Simulation summary

HSE06 predicts that monoclinic Ba$_{2}$N$_{2}$I in C2/c, No. 15 has an average volume per atom of 27.3 Å³/atom.

PET-OMAD-S (machine-learned potential) predicts that hexagonal Sc$_{3}$GaAl$_{3}$Ge$_{2}$ in P$\bar{6}$2m, No. 189 has an average volume per atom of 17.6 Å³/atom.

PBEsol predicts that rhombohedral Ga$_{3}$Al$_{2}$P$_{3}$Sb$_{2}$ in R3m, No. 160 has an average volume per atom of 23.5 Å³/atom.

BEEF-vdW gives monoclinic Au$_{2}$Br$_{3}$Cl in Pm, No. 6 (8 GPa) an average volume per atom of 22.5 Å³/atom.

In experiments on unstrained TiN (Fm-3m), the volume is 9.49 Å³/atom (diffraction). GFN1-xTB (tight binding) predicts that δ-titanium nitride (+1% equibiaxial strain in (001)) has an average volume per atom of 9.3 Å³/atom.

PET-MAD-S 1.6 (machine-learned potential) gives monoclinic Ca$_{3}$Al$_{2}$As$_{4}$ in C2/c, No. 15 an average volume per atom of 24.2 Å³/atom.

In experiments on TiB (Pnma), the volume is 10.67 Å³/atom (diffraction). LDA predicts that Bf-titanium monoboride has an average volume per atom of 10.1 Å³/atom.

CHGNet 0.3.0 (machine-learned potential) predicts that tetragonal Ti$_{4}$Ni$_{4}$In$_{2}$BiSb in I$\bar{4}$, No. 82 (-1.5% equibiaxial strain in (001)) has an average volume per atom of 17.6 Å³/atom.

r2SCAN gives tetragonal BeCu$_{2}$SiSe$_{4}$ in I$\bar{4}$2m, No. 121 an average volume per atom of 19.7 Å³/atom.

r2SCAN+rVV10 predicts that Cu2RuBr6 in R-3 has an average volume per atom of 23.5 Å³/atom.

PBEsol predicts that rock-salt calcium selenide (uniaxial [111] strain of +1.5%) has an average volume per atom of 25.4 Å³/atom.

PBEsol predicts that triclinic BaAu$_{2}$HfSe$_{3}$S in P1, No. 1 has an average volume per atom of 26.8 Å³/atom.

As measured, YS (Fm-3m) has a volume of 20.65 Å³/atom (diffraction). r2SCAN predicts that rock-salt yttrium monosulfide has an average volume per atom of 21.1 Å³/atom.

Experiment gives unstrained BP (F-43m) a volume of 11.77 Å³/atom (diffraction). r2SCAN gives wurtzite boron phosphide (uniaxial [11$\bar{2}$0] strain of +1.6%) an average volume per atom of 11.8 Å³/atom.

TM predicts that cubic HfZr$_{3}$N in Pm$\bar{3}$m, No. 221 has an average volume per atom of 18.6 Å³/atom.

vdW-DF-cx gives trigonal TiHfS$_{3}$Se in P3m1, No. 156 an average volume per atom of 20.8 Å³/atom.

HSE06 gives Ca8N2Sb2TeSe in Amm2 an average volume per atom of 25.5 Å³/atom.

PBEsol gives monoclinic Li$_{3}$H$_{3}$P$_{2}$ in Pm, No. 6 an average volume per atom of 13.9 Å³/atom.

PET-OMat-S (machine-learned potential) gives orthorhombic Ga$_{5}$Al$_{3}$Sb$_{4}$As$_{4}$ in Amm2, No. 38 an average volume per atom of 26.8 Å³/atom.

MACE-MPA-0 (machine-learned potential) gives trigonal NbHf$_{2}$SiC$_{4}$ in P3m1, No. 156 an average volume per atom of 14.4 Å³/atom.

r2SCAN+rVV10 gives orthorhombic Sr$_{2}$Ni$_{2}$Si$_{5}$Ge in Amm2, No. 38 an average volume per atom of 17.2 Å³/atom.

PBEsol gives trigonal In$_{5}$AlP$_{4}$As$_{2}$ in P3m1, No. 156 (+1.6% equibiaxial strain in (0001)) an average volume per atom of 26.0 Å³/atom.

PET-OMat-S (machine-learned potential) gives Rb2LuBiS4 in P2/m (at 4 GPa) an average volume per atom of 25.8 Å³/atom.

In the lab, AgGaSe2 (I-42d) shows a volume of 24.26 Å³/atom (diffraction). PBEsol gives chalcopyrite silver gallium selenide an average volume per atom of 24.3 Å³/atom.